Formula, Symmetry, Case, lab value, Method, "Mean lattice thermal conductivity κ_L at 300 K (BTE, machine learning potential) [W m⁻¹ K⁻¹]", MLIP-BTE lattice thermal conductivity κ_L in the best-conducting direction at 300 K [W m⁻¹ K⁻¹], Lowest principal lattice thermal conductivity (LTC) at 300 K from a phonon BTE calculation with a machine learning potential (MLP) [W m⁻¹ K⁻¹], "κ_L,max/κ_L,min at 300 K (MLIP, BTE)", "Isotopically pure mean κ_L at 300 K (MLIP, BTE) [W m⁻¹ K⁻¹]", Mean frequency-normalised phonon linewidth at 300 K from MLIP-based Boltzmann transport [%]
monoclinic KSbS₂, "C2/c, monoclinic", temperature: 300, thermal conductivity = 1.58 W/(m K) (300 K), "Boltzmann equation in PET-MAD, on a structure that the potential relaxed and DFT didn't", 1.22, 1.69, 0.88, 1.93, 1.22, 5.4
CsZrBO4, P-62m, temperature: 300, -, "Boltzmann equation in PET-MAD, on a structure that the potential relaxed and DFT didn't", 4.29, 6.82, 3.02, 2.26, 4.34, 2.1
orthorhombic K₃AuSn₄, "Pmmn, orthorhombic", temperature: 300, -, "Boltzmann equation in PET-MAD, on a structure that the potential relaxed and DFT didn't", 0.70, 1.09, 0.49, 2.24, 0.70, 4.3
monoclinic NbS₂Cl₂, "C2/m, monoclinic", temperature: 300, -, "Boltzmann equation in PET-MAD, on a structure that the potential relaxed and DFT didn't", 5.44, 10.19, 0.25, 40.94, 5.48, 1.4
orthorhombic BaBi₂S₄, "Pnma, orthorhombic", temperature: 300, -, "Boltzmann equation in PET-OMAD, on a structure that the potential relaxed and DFT didn't", 1.30, 1.89, 0.82, 2.30, 1.30, 5.6
YAsO4, I41/a, "temperature: 300, grain: 20", -, "Boltzmann equation in PET-MAD, on a structure that the potential relaxed and DFT didn't", 11.60, 13.42, 7.97, 1.68, 11.61, 1.1
Mg2GeS4, Pnma, temperature: 300, -, "Boltzmann equation in PET-MAD, on a structure that the potential relaxed and DFT didn't", 4.12, 5.32, 3.02, 1.77, 4.17, 1.8
orthorhombic Rb₂CuP, "Cmcm, orthorhombic", temperature: 300, -, "Boltzmann equation in PET-OMat, on a structure that the potential relaxed and DFT didn't", 0.86, 0.91, 0.76, 1.20, 0.86, 4.5